Computed values

Q: What does PET-OMat-S (machine-learned potential) give for BeCd3S4 in P-43m?
A: The volume is 22.7 Å³/atom.

Task: estimate the GGA-PBEsol result for YGaO2Se in P4mm.
Answer: volume 16.2 Å³/atom

Q: What does r2SCAN+SOC give for TiInSi in Cmcm?
A: The volume is 17.4 Å³/atom.

Task: estimate the r²SCAN result for W3Rh in Pm-3n.
Answer: volume 15.4 Å³/atom

Task: estimate the LDA result for Na2TlPSe4 in I-42m (at 2 GPa).
Answer: volume 24.1 Å³/atom

Q: What does BEEF-vdW give for LaRuGe3 in I4mm?
A: The volume is 20.5 Å³/atom.

Q: What does LDA give for Cu2HfP2 in P-3m1?
A: The volume is 14.5 Å³/atom.

Task: estimate the PET-MAD-S 1.6 (machine-learned potential) result for Pb4Cd2Se5Te in P-3m1 (+0.75% biaxial strain parallel to (0001)).
Answer: volume 28.4 Å³/atom

Task: estimate the SevenNet-0 (machine-learned potential) result for Ga4PNSb2 in Pmm2 (remark: doubtful: it relaxed to a cell whose proportions differ from the given one's by over 8%).
Answer: volume 22.5 Å³/atom

Task: estimate the MACE-MPA-0 (machine-learned potential) result for LaPtSbO6 in P312 (-0.8% biaxial strain parallel to (0001)).
Answer: volume 14.2 Å³/atom

Q: What does r²SCAN give for Be4Se3S in Amm2?
A: The volume is 17.2 Å³/atom.

Q: What does LDA give for Al5P2AsN2 in I-4m2 (3 GPa)?
A: The volume is 15.3 Å³/atom.

Task: estimate the r²SCAN result for Na2Pd3O4 in Immm.
Answer: volume 12.2 Å³/atom

Task: estimate the HSE result for HfZrCo2Zn in Imm2 (+0.75% [010] uniaxial strain).
Answer: volume 15.4 Å³/atom

Task: estimate the r²SCAN result for AuSnSb in Pmn21.
Answer: volume 25.8 Å³/atom

Q: What does HSE give for Pd3Zn in I4/mmm?
A: The volume is 14.7 Å³/atom.

Q: What does GGA-PBEsol give for KLiS in P4/nmm?
A: The volume is 21.0 Å³/atom.

Q: What does LDA give for TiGaB in P-6m2 (+1% biaxial strain parallel to (0001))?
A: The volume is 11.8 Å³/atom.

Task: estimate the GGA-PBEsol result for ZrHfMo in I4mm.
Answer: volume 19.3 Å³/atom

Q: What does MS0 give for A15 V3Ir?
A: The volume is 13.3 Å³/atom.
When it is measured, the volume is 13.70 Å³/atom (diffraction).

Task: estimate the r²SCAN result for Ru2NiCu in R-3m.
Answer: volume 12.5 Å³/atom

Q: What does r2SCAN+rVV10 give for AgAuS in P21/m (-1% biaxial strain in the (100) plane)?
A: The volume is 21.9 Å³/atom.

Task: estimate the r²SCAN result for CdGaSbS in R3m.
Answer: volume 27.2 Å³/atom

Q: What does HSE give for SbGa2Al2N5 in R3m?
A: The volume is 11.9 Å³/atom.